Calculated properties

Crystal; Symmetry; Case; Functional; Remark; Result; measured
Sn2K2AsSb; P3m1, no. 156; -; PW91; -; calculated smallest direct gap 0.396 eV; -
ScF3; R-3c; -; PET-OMAD-S (machine-learned potential); doubtful; volume 16.3 Å³/atom; ScF3 (Pm-3m): volume = 16.15 Å³/atom (300 K, diffraction)
antiperovskite Sc3InC; Pm-3m; -; PBEsol; -; "shear modulus (Hill average) 88.91 GPa; Young's modulus (Hill average) 208.6 GPa; elastic constant C11 233.8 GPa; elastic constant C12 42.65 GPa; elastic constant C44 84.72 GPa; Poisson's ratio (Hill average) 0.173"; -
SnHfMn2O6; R3, no. 146; -; MACE-MPA-0 (machine-learned potential); -; lowest optical phonon at the zone centre (negative if imaginary) 103.0 cm⁻¹; -
NaK3Te2O6; P-3, no. 147; -; PBEsol; -; hole mass (harmonic mean over directions) 1.927 m_e; -
CdAuSb; F-43m, no. 216; -; PBE; -; volume 24.8 Å³/atom; -
GeSiC2; P63mc; -; PBEsol; without LO-TO splitting; highest zone-center phonon 888 cm-1; -
In2TeS; P21/m, no. 11; -; PBEsol; doubtful: the gap is so narrow that the bands may be inverted; electron effective mass 0.25 m_e; -
Ga7P4As3; Cm, no. 8; -; PBE; doubtful: it includes the strain energy of another functional's geometry; formation energy -0.40 eV/atom; -
Sn3GeO8; Cmmm, no. 65; +1% axial strain in the [010] direction; HSE06@PBE; -; calculated smallest direct gap 2.631 eV; -
HfZrCN; R3m, no. 160; -; LAK; -; formation energy -1.50 eV/atom; -
B1 RbF; -; -; PBEsol; -; "density 3.932 g/cm³; mean distance to the nearest neighbour 2.805 Å; lattice constant a 5.609 Å; mean distance from the Rb site to its 6 nearest neighbours 2.805 Å"; density = 3.8665 g/cm³ (NaCl structure), a = 5.63 Å (NaCl structure, x-ray diffraction)
MoSSe; -; two-dimensional (2D) nanosheet, +1% equibiaxial in-plane strain; GFN1-xTB (tight binding); -; "energy relative to the unstrained cell 1.977 meV/atom; mean in-plane stress, positive in tension 0.972 N/m"; -
NbV3O8; Cm; -; PBE+U; -; volume 12.8 Å³/atom; -
Mn2RuPtAs2; Pmn21; on the lattice of Mn2RuPtP2; optB88-vdW; -; magnetic moment 0.99 μB/atom; -
In2CTe; R3m, no. 160; +1% (0001) biaxial strain; PBEsol; -; "energy relative to the unstrained cell 1.660 meV/atom; mean in-plane stress, positive in tension 1.333 GPa"; -
PdLi2H4; I4/mmm, no. 139; -3% (001) biaxial strain; PBE; -; calculated band gap 1.26 eV; -
α-PbCsI3; Pm-3m, no. 221; -; PET-MAD-S 1.6 (machine-learned potential); -; volume 51.1 Å³/atom; PbCsI3 (Pnma): volume = 47.46 Å³/atom (295 K, diffraction)
In2SeS; P63mc, no. 186; pressure: 1 GPa; SCAN; -; calculated smallest direct gap 0.888 eV; -
NbMoO5; Amm2; -; HSE06; -; largest spin moment on one atom 0.388 μB; -
RuZrHf2N4; Pmmm, no. 47; +1.6% (001) biaxial strain; PBEsol; -; density of states within about 0.2 eV of the Fermi level 0.344 states/eV per atom; -
V4MgCoO8; F-43m, no. 216; using the CoMgCr4O8 cell parameters; AM05; -; "density of states within about 0.4 eV of the Fermi level 0.687 states/eV per atom; spin polarisation near the Fermi level -13.15 %; largest spin moment on one atom 2.170 μB"; -
Fe4Co3Pt; Cmmm; -; MACE-MPA-0 (machine-learned potential); -; volume 12.3 Å³/atom; -
HfZr2TiO8; Pmm2; at 3 GPa; PBEsol; -; volume 10.3 Å³/atom; -
Al2GaN2As; Imm2, no. 44; -; LDA; -; formation energy -0.89 eV/atom; -
Nb3V2N5; C2/m; -; HSE06; not the ground state; magnetic moment 0.35 μB/atom; -
ZnHg3CdMgTe6; P1, no. 1; +3.6% axial strain in the [010] direction; r2SCAN; -; volume 34.3 Å³/atom; -
Sn2CuBi2Pd3; Pmm2, no. 25; -; WC; doubtful: it includes the strain energy of another functional's geometry; formation energy -0.15 eV/atom; -
Ga3InY2N6; P31m, no. 157; -2% (0001) biaxial strain; PBEsol; -; calculated band gap 0.95 eV; -
Cd6Mg2S3Se5; Cm, no. 8; +2% (001) biaxial strain; PBE; -; electron effective mass 0.11 m_e; -
SnPbCs2I6; P4/m, no. 83; -2% (001) biaxial strain; PBEsol; -; electron effective mass 0.13 m_e; -
PtLi2F6; P42/mnm, no. 136; +3% equibiaxial strain in (001), other strain components zero; mBJ; doubtful; electron effective mass 3.36 m_e; -